Formula, Symmetry, System, Method, "Average κL at 300 K (MLIP, BTE) [W m⁻¹ K⁻¹]", Lattice thermal conductivity along the most conductive direction at 300 K from the Boltzmann transport equation with a machine-learned potential [W m⁻¹ K⁻¹], "Smallest eigenvalue of κ_lat (ML potential, phonon BTE, T = 300 K) [W m⁻¹ K⁻¹]", "Ratio of κL along the most conductive direction to that along the least conductive at 300 K (Boltzmann transport, ML interatomic potential)", "Average isotopically pure lattice thermal conductivity at 300 K (BTE, machine-learning potential) [W m⁻¹ K⁻¹]", Average fractional linewidth Γ/ω at T = 300 K from the phonon BTE with an ML potential [%], lab value
RbSbSr, F-43m, temperature: 300, "Boltzmann equation in PET-MAD, on a structure that the potential relaxed and DFT didn't", 1.83, 1.83, 1.83, 1.00, 1.84, 3.3, -
NaO2Rh, R-3m, temperature: 300, "Boltzmann equation in PET-MAD, on a structure that the potential relaxed and DFT didn't", 37.53, 51.12, 10.34, 4.94, 37.55, 1.2, -
BiGaO4, Cmmm, temperature: 300, "Boltzmann equation in PET-MAD, on a structure that the potential relaxed and DFT didn't", 17.93, 23.02, 13.04, 1.77, 17.99, 1.6, -
Li2PtO3, C2/m, temperature: 300, Boltzmann equation in PET-MAD (on a structure that the potential relaxed and DFT didn't), 3.60, 4.50, 2.40, 1.83, 3.60, 6.8, -
monoclinic InO4Ta, -, temperature: 300, "Boltzmann equation in PET-MAD, on a structure that the potential relaxed and DFT didn't", 12.48, 17.00, 8.79, 1.94, 12.49, 1.5, -
CsZnGaSe3, Amm2, temperature: 300, "Boltzmann equation in PET-MAD, on a structure that the potential relaxed and DFT didn't", 0.62, 0.84, 0.18, 4.66, 0.63, 3.2, -
AgNaO4Sr2, P4/mmm, temperature: 300, Boltzmann equation in PET-MAD (on a structure that the potential relaxed and DFT didn't), 4.30, 5.00, 3.90, 1.29, 4.30, 3.9, -
F4LiRh, Cmmm, temperature: 300, "Boltzmann equation in PET-MAD, on a structure that the potential relaxed and DFT didn't", 10.05, 20.98, 2.02, 10.40, 10.07, 3.3, -
Cl2GeLa2, R-3m, temperature: 300, "Boltzmann equation in PET-MAD, on a structure that the potential relaxed and DFT didn't", 3.52, 4.95, 0.66, 7.50, 3.55, 1.3, -
Ti2IrAuSn2, P-4m2, temperature: 300, Boltzmann equation in PET-MAD (on a structure that the potential relaxed and DFT didn't), 8.90, 9.10, 8.60, 1.06, 9.10, 0.8, -
BeLi2O4Si, I-42m, temperature: 300, "Boltzmann equation in PET-MAD, on a structure that the potential relaxed and DFT didn't", 52.93, 66.23, 26.33, 2.52, 55.14, 0.5, -
GaAl2N3, P3m1, temperature: 300, Boltzmann equation in PET-MAD (on a structure that the potential relaxed and DFT didn't), 117.8, 145.4, 62.6, 2.32, 123.7, 0.3, -
La2GeI2, P-3m1, temperature: 300, "Boltzmann equation in PET-MAD, on a structure that the potential relaxed and DFT didn't", 3.19, 4.64, 0.31, 15.05, 3.20, 1.3, -
AsLuOZn, R-3m, temperature: 300, Boltzmann equation in PET-MAD (on a structure that the potential relaxed and DFT didn't), 4.00, 4.50, 2.90, 1.58, 4.00, 2.5, -
KNbO2, P63/mmc, temperature: 300, "Boltzmann equation in PET-MAD, on a structure that the potential relaxed and DFT didn't", 28.77, 38.45, 9.42, 4.08, 29.48, 0.5, -
Cu2LaS4Tl3, C2/m, temperature: 300, "Boltzmann equation in PET-MAD, on a structure that the potential relaxed and DFT didn't", 0.43, 0.66, 0.29, 2.29, 0.43, 7.5, -
rhombohedral Bi2Te3, R-3m, temperature: 300, Boltzmann equation in PET-MAD (on a structure that the potential relaxed and DFT didn't), 1.50, 2.00, 0.40, 4.58, 1.50, 2.6, thermal conductivity = 1.7 W/(m K) (300 K)
CuLaO2, P63/mmc, temperature: 300, Boltzmann equation in PET-MAD (on a structure that the potential relaxed and DFT didn't), 13.10, 15.70, 11.9, 1.32, 13.20, 2.4, -
CaLiN, Pnma, temperature: 300, "Boltzmann equation in PET-MAD, on a structure that the potential relaxed and DFT didn't", 8.71, 11.78, 6.55, 1.80, 8.84, 2.1, -
HgS4Y2, Fd-3m, temperature: 300, "Boltzmann equation in PET-MAD, on a structure that the potential relaxed and DFT didn't", 1.42, 1.42, 1.42, 1.00, 1.42, 3.5, -
K2SnTe5, I4/mcm, temperature: 300, "Boltzmann equation in PET-MAD, on a structure that the potential relaxed and DFT didn't", 0.65, 1.01, 0.47, 2.17, 0.65, 3.6, -
AgInS4Zr, Imma, temperature: 300, "Boltzmann equation in PET-MAD, on a structure that the potential relaxed and DFT didn't", 1.23, 1.50, 0.94, 1.59, 1.23, 5.2, -
Ba2Bi3K3, I-42m, temperature: 300, "Boltzmann equation in PET-MAD, on a structure that the potential relaxed and DFT didn't", 0.30, 0.34, 0.22, 1.53, 0.30, 7.5, -
As2Na2O4Th3, I4/mmm, temperature: 300, "Boltzmann equation in PET-MAD, on a structure that the potential relaxed and DFT didn't", 6.41, 8.11, 2.99, 2.71, 6.41, 1.6, -